First-principles data

| compound | space group | theory | remark | result | experiment |
|---|---|---|---|---|---|
| spinel CoRh₂O₄ | - | DFT (r2SCAN) | - | maximum local magnetic moment 2.38 Bohr magnetons; saturation magnetization 0.00 T; magnetic energy difference ΔE = E_other − EFM (lowest-energy other order) -10 meV per magnetic atom | ordered moment = 3.11 μB (for Co, at 4 K, by neutron diffraction, on a powder) |
| CrZrO₄ | C2/c, #15 | r2SCAN+U | - | maximum local magnetic moment 1.63 Bohr magnetons; saturation magnetization 0.00 T; magnetic energy difference ΔE = E_other − EFM (lowest-energy other order) -1 meV per magnetic atom | - |
| NbMn2Ni9 | P4/mmm | DFT (r2SCAN) | the magnetic order is undecided | maximum local magnetic moment 3.56 Bohr magnetons; saturation magnetization 0.94 T; absolute DOS spin polarization at EF 38 %; magnetic energy difference ΔE = E_other − EFM (lowest-energy other order) 2 meV per magnetic atom | - |
| MnSnF₆ | R-3, #148 | r2SCAN+rVV10 | - | maximum local magnetic moment 4.23 Bohr magnetons; saturation magnetization 0.00 T; magnetic energy difference ΔE = E_other − EFM (lowest-energy other order) -4 meV per magnetic atom | - |
| AgCuVO₄ | Pnma, #62 | DFT (r2SCAN) | - | maximum local magnetic moment 0.63 Bohr magnetons; saturation magnetization 0.00 T; magnetic energy difference ΔE = E_other − EFM (lowest-energy other order) -26 meV per magnetic atom | ordered moment = 0.13 μB (for Cu, 0.13 K, neutron powder diffraction) |
| YHfSn | I4/mmm, #139 | DFT (r2SCAN) | - | maximum local magnetic moment 0.59 Bohr magnetons; saturation magnetization 0.22 T; absolute DOS spin polarization at EF 2 %; magnetic energy difference ΔE = E_other − EFM (lowest-energy other order) 10 meV per magnetic atom | - |
| Co2FeO4 | Imma | r2SCAN+U | - | maximum local magnetic moment 3.98 Bohr magnetons; saturation magnetization 0.33 T; magnetic energy difference ΔE = E_other − EFM (lowest-energy other order) -79 meV per magnetic atom | Co2FeO4 (spinel, Fd-3m): saturation moment per atom = 0.14 μB (0 K) |
| Li₃V₄O₁₂ | P1, #1 | DFT (r2SCAN) | the magnetic order is undecided | maximum local magnetic moment 0.68 Bohr magnetons; saturation magnetization 0.00 T; magnetic energy difference ΔE = E_other − EFM (lowest-energy other order) -1 meV per magnetic atom | - |
| BaLaO | P4/nmm, #129 | DFT-PBEsol | - | maximum local magnetic moment 0.22 Bohr magnetons; saturation magnetization 0.00 T; absolute DOS spin polarization at EF 0.00 %; magnetic energy difference ΔE = E_other − EFM (lowest-energy other order) -6 meV per magnetic atom | - |
| CuV2Te4 | Pm | DFT (r2SCAN) | - | maximum local magnetic moment 1.94 Bohr magnetons; saturation magnetization 0.24 T; absolute DOS spin polarization at EF 41 %; magnetic energy difference ΔE = E_other − EFM (lowest-energy other order) 9 meV per magnetic atom | - |
| spinel LiCrGeO₄ | Imma, #74 | DFT (r2SCAN) | - | maximum local magnetic moment 2.41 Bohr magnetons; saturation magnetization 0.00 T; magnetic energy difference ΔE = E_other − EFM (lowest-energy other order) -19 meV per magnetic atom | - |
| Ca₆MnSc(BO₃)₆ | P-1, #2 | r2SCAN+U | the magnetic order is undecided | maximum local magnetic moment 3.35 Bohr magnetons; saturation magnetization 0.13 T; magnetic energy difference ΔE = E_other − EFM (lowest-energy other order) 0.0 meV per magnetic atom | - |
| HgFe2(AsO4)2(OH)2 | P21/c | r2SCAN+U | - | maximum local magnetic moment 3.99 Bohr magnetons; saturation magnetization 0.00 T; magnetic energy difference ΔE = E_other − EFM (lowest-energy other order) -57 meV per magnetic atom | - |
| Li₂Sr₃Bi₃ | Cmcm, #63 | r2SCAN+rVV10 | the magnetic order is undecided | maximum local magnetic moment 0.08 Bohr magnetons; saturation magnetization 0.04 T; absolute DOS spin polarization at EF 4 % | - |
| double perovskite Sr₂EuSbO₆ | - | DFT (r2SCAN) | - | maximum local magnetic moment 5.91 Bohr magnetons; saturation magnetization 0.48 T; magnetic energy difference ΔE = E_other − EFM (lowest-energy other order) 2 meV per magnetic atom | - |
| CsBiMnCl6 | P312 | r2SCAN+U+rVV10 | the magnetic order is undecided | maximum local magnetic moment 4.50 Bohr magnetons; saturation magnetization 0.19 T; magnetic energy difference ΔE = E_other − EFM (lowest-energy other order) 0.0 meV per magnetic atom | - |
| MnCo₅Ga₆ | Immm, #71 | DFT (r2SCAN) | - | maximum local magnetic moment 3.36 Bohr magnetons; saturation magnetization 0.00 T; absolute DOS spin polarization at EF 0.00 %; magnetic energy difference ΔE = E_other − EFM (lowest-energy other order) -17 meV per magnetic atom | - |
| ScCrC₂ | P6₃/mmc, #194 | DFT (r2SCAN) | - | maximum local magnetic moment 1.20 Bohr magnetons; saturation magnetization 0.00 T; absolute DOS spin polarization at EF 0.00 %; magnetic energy difference ΔE = E_other − EFM (lowest-energy other order) -71 meV per magnetic atom | - |
| Mn5Fe5Si6 | Amm2 | DFT (r2SCAN) | - | maximum local magnetic moment 3.23 Bohr magnetons; saturation magnetization 1.48 T; absolute DOS spin polarization at EF 45 %; magnetic energy difference ΔE = E_other − EFM (lowest-energy other order) 20 meV per magnetic atom | - |
| FeOCl | Pmmn | r2SCAN+U+rVV10 | - | maximum local magnetic moment 3.89 Bohr magnetons; saturation magnetization 0.00 T; magnetic energy difference ΔE = E_other − EFM (lowest-energy other order) -112 meV per magnetic atom | - |
| Li₃Ni₅O₁₀ | P-1, #2 | r2SCAN+U | - | maximum local magnetic moment 0.98 Bohr magnetons; saturation magnetization 0.00 T; magnetic energy difference ΔE = E_other − EFM (lowest-energy other order) -3 meV per magnetic atom | - |
| LiYNiF6 | P42nm | r2SCAN+U | the magnetic order is undecided | maximum local magnetic moment 1.76 Bohr magnetons; saturation magnetization 0.21 T; magnetic energy difference ΔE = E_other − EFM (lowest-energy other order) 0.0 meV per magnetic atom | - |
| Ag₂FeGeSe₄ | Pmn2₁, #31 | DFT (r2SCAN) | - | maximum local magnetic moment 3.30 Bohr magnetons; saturation magnetization 0.00 T; magnetic energy difference ΔE = E_other − EFM (lowest-energy other order) -10 meV per magnetic atom | - |
| Ni₁₅Ti₄O₂₄ | P-3m1, #164 | r2SCAN+U | - | maximum local magnetic moment 1.69 Bohr magnetons; saturation magnetization 0.43 T; magnetic energy difference ΔE = E_other − EFM (lowest-energy other order) -45 meV per magnetic atom | - |